Calculated properties

| crystal | symmetry | system | method | volume [Å³ per atom] | experimental value |
|---|---|---|---|---|---|
| Au4 Cu3 Li3 Pt2 | No. 123 | - | r2SCAN | 14 | - |
| Al1 Ge3 Y2 | No. 62 | - | r2SCAN | 21 | - |
| AgPbUCl6 | P-3 | - | r2SCAN+rVV10 | 24 | - |
| RbNaPb2Se3 | P-1 | - | r2SCAN | 34 | - |
| Dy1 Rh4 Tl3 | No. 229 | - | r2SCAN | 18 | - |
| osmium(IV) oxide (OsO₂) | No. 14 | - | r2SCAN | 11 | OsO2 (P42/mnm): volume = 10.75 Å³/atom (diffraction) |
| Mo2 Rb5 S10 Sc3 | No. 12 | - | r2SCAN+rVV10 | 23 | - |
| Al1 Co3 Fe4 | No. 166 | - | r2SCAN | 12 | - |
| Li3 Ni2 O6 Ru1 | No. 12 | - | r2SCAN+U | 9 | - |
| Ni3 Sn2 Y1 | No. 191 | - | r2SCAN | 17 | - |
| La1 O4 U1 | No. 141 | - | r2SCAN | 14 | - |
| Al1 S6 Tm3 | No. 146 | - | r2SCAN | 23 | - |
| Cs1 O4 Pb2 | No. 10 | no spin | r2SCAN | 21 | - |
| N4 Ta3 Zr5 | No. 99 | - | r2SCAN | 15 | - |
| Sc2Cu5Al | R-3m | - | r2SCAN | 14 | - |
| cobalt monoboride (CoB) | No. 62 | - | PBE | 8 | volume = 7.86 Å³/atom (diffraction) |
| sodium tetrachloroberyllate (Na₂BeCl₄) | No. 62 | - | r2SCAN0 | 23 | - |
| Au7 Na11 Pd2 | No. 12 | - | r2SCAN | 21 | - |
| Al1 B1 Ba1 O4 | No. 146 | - | PBEsol | 13 | - |
| Fe15 Ga2 Y2 | No. 166 | - | r2SCAN | 14 | - |
| B6 Nb1 V1 Zr1 | No. 183 | - | PBE | 9 | - |
| B2 Ce3 N4 | No. 71 | - | PBE | 13 | volume = 13.40 Å³/atom (diffraction) |
| Cu4 Fr5 O9 | No. 71 | - | r2SCAN | 24 | - |
| Co1 Ge1 Li2 O4 | No. 7 | - | r2SCAN | 11 | - |